DFT results

CaPdRhGe2 (space group I-4m2, #119) by HSE06 hybrid DFT → energy of formation -0.83 eV/atom
Ca2IrH5 (space group I4mm) by DFT (PBEsol) → elastic constant C13 27.32 GPa, elastic constant C33 113.0 GPa, elastic constant C44 36.41 GPa, Poisson's ratio (Hill average) 0.214, longitudinal speed of sound in a polycrystal 4.605 km/s, transverse speed of sound in a polycrystal 2.778 km/s
delafossite PdCoO2 by DFT (PBEsol) → volume 10.1 Å³/atom
CsLiCdO2 (space group C2/m, #12) by r²SCAN+rVV10 → mean electron mass 0.36 m_e
MgZnO2 (space group R3m, #160), at a pressure of 10 GPa by r2SCAN meta-GGA → mean lattice thermal conductivity at 300 K 48.42 W/(m K), lattice thermal conductivity across the c axis at 300 K 54.31 W/(m K), lattice thermal conductivity along the c axis at 300 K 36.65 W/(m K)
AlSH (space group P-6m2, #187) by AM05 → density of states within about 0.2 eV of the Fermi level 0.163 states/eV per atom, mean Fermi velocity 7.665 10⁵ m/s
MgIr2Sn2 (space group P-3m1, #164) by vdW-DF-cx → volume 18.8 Å³/atom
Cs2KIrBr6 (space group Fm-3m, #225) by rev-vdW-DF2 → Poisson's ratio (Hill average) 0.276, longitudinal speed of sound in a polycrystal 2.661 km/s, transverse speed of sound in a polycrystal 1.481 km/s, elastic Debye temperature 150.1 K
Co2FeSi (space group Fm-3m), -3.6% uniaxial strain along [001] by HSE06 hybrid DFT → density of states within about 0.2 eV of the Fermi level 0.114 states/eV per atom, spin polarisation near the Fermi level 100 %, largest spin moment on one atom 3.302 μB, energy relative to the unstrained cell 12.13 meV/atom, uniaxial stress, positive in tension -9.234 GPa; vs expt.: unstrained Co2FeSi (L2_1 full Heusler, Fm-3m): ordered moment 2.6 μB (for Fe, 300 K, XMCD at L2)
Mg2CdTeSe2 (space group Cc) by TM (remark: doubtful) → hole mass (harmonic mean over directions) 0.445 m_e
KNaTiF6 (space group P312, #149) by G0W0+BSE → binding energy of the lowest direct exciton 4.255 eV, energy of the lowest bright exciton 6.283 eV, refractive index at 589 nm with excitons 1.429
elemental selenium (space group C2/m, #12), at a pressure of 2 GPa by rVV10 → calculated band gap 0.00 eV; vs expt.: Se (hexagonal (grey, metallic), P3121) at ambient pressure: band gap 1.79 eV (300 K)